DFT results

r²SCAN+U gives NiO [P63/mmc] a V/N of 9.2 Å^3/atom. Experimentally, NiO (Fm-3m) has a volume of 9.08 Å³/atom (diffraction).

r²SCAN predicts that ZrSc3N [P3m1] has a V/N of 19.2 Å^3/atom.

r²SCAN predicts that Cr4Mg2ScLiSi4 [Pm] has a V/N of 16.9 Å^3/atom.

r²SCAN+rVV10 gives CrP2N5 [P1] a V/N of 12.5 Å^3/atom.